Within r²SCAN+rVV10, ordered CuTe0.2S0.8 [I-4] is found to have a magnetization M of 0.00 Bohr magnetons per atom. Within DFT (r2SCAN), chalcopyrite BeGeN2 is found to have a ΔHf of -0.76 eV per atom. zinc hafnium nitride (ZnHfN) [Pc] was studied in DFT (r2SCAN), where its density equals 10.78 g cm⁻³, its energy relative to the most stable decomposition products equals 56 meV atom⁻¹, its E_coh equals 5.43 eV per atom and its D(EF) equals 0.17 per eV per atom. Within DFT (r2SCAN), magnesium manganese gallium germanide (MgMn2GaGe2) [P4mm] is found to have a density of 5.69 g cm⁻³, an energy relative to the most stable decomposition products of 61 meV atom⁻¹, an E_coh of 3.30 eV per atom and a D(EF) of 0.34 per eV per atom. Within DFT (r2SCAN), KMnC4Sb [Immm] is found to have a bulk modulus of 58 GPa. carbon dioxide (CO2) [Pbcn] was studied in hybrid DFT (HSE06), where its calculated Eg^dir equals 8.42 eV. Fe6Co2Al intermetallic [P-3m1] was studied in DFT (r2SCAN), where its ΔHf equals -0.18 eV per atom. Within r²SCAN+rVV10, AlO(NO3) [Pbca] is found to have a calculated electronic band gap of 4.36 eV. Li6Cu5AuAs2OCl2 [P4/mmm] was studied in SCAN, where its calculated electronic band gap equals 0.00 eV. Measurements on PdBe (Pm-3m) find a volume of 11.13 Å³/atom (diffraction). CsCl-type PdBe was studied in DFT (PBEsol), where its average volume per atom equals 10.9 Å³/atom. Within DFT (r2SCAN), nickel molybdenum oxide (Ni2Mo3O8) [P6_3mc] is found to have a magnetization M of 0.31 Bohr magnetons per atom. Within r²SCAN+rVV10, lanthanum ruthenium fluoride (LaRuF7) [P2_1/c] is found to have a calculated Eg^dir of 0.69 eV. As measured, CaSO4 (Cmcm) has an electronic permittivity of 2.5 (anhydrite, polycrystal, at optical frequencies). Within DFT (r2SCAN), anhydrite (calcium sulphate) [Cmcm] is found to have a r2SCAN-calculated ε_inf of 2.59. Within DFT (r2SCAN), Li8GeO3N2 [I-4m2] is found to have a magnetization M of 0.00 Bohr magnetons per atom. Within DFT (r2SCAN), calcium tantalum sulfide (CaTa2S6) [P-3] (without spin polarization) is found to have a calculated electronic band gap of 1.76 eV. silver selenide (Ag4Se) [P2_1/c] was studied in r²SCAN+rVV10, where its density equals 9.24 g cm⁻³, its energy relative to the most stable decomposition products equals 25 meV atom⁻¹, its E_coh equals 3.13 eV per atom and its D(EF) equals 0.18 per eV per atom. YBeSiBO6 [P-1] was studied in DFT (r2SCAN), where its average volume per atom equals 9.0 Å³/atom. Within DFT (r2SCAN), SiPN3 [Cc] is found to have an average volume per atom of 11.2 Å³/atom. Within r²SCAN+U, CuMgFeTiO5 [P21] is found to have a ΔHf of -2.29 eV per atom. MgFe2Ir4Al intermetallic [P4/mmm] (double counting: fixed, kelvin: 600) was studied in r²SCAN+DMFT at 600 K with a fixed double counting, where its smaller of the magnetic-ion shares of the valence and conduction band edge states in DMFT, taken as 0 when no gap exists or a wide band sets it equals 0.00 %. Bi2SiS5 [Pna2_1] was studied in r²SCAN+rVV10, where its ΔHf equals -0.54 eV per atom. ErFe3N4 [Pmn21] was studied in DFT (r2SCAN) (remark: 4f levels left out), where its calculated electronic band gap equals 0.00 eV. V5Ni intermetallic [Cmcm] was studied in DFT (r2SCAN), where its average volume per atom equals 12.7 Å³/atom. Sc3AsSe6 [P6_3/mcm] was studied in r²SCAN+rVV10, where its ΔHf equals -1.40 eV per atom.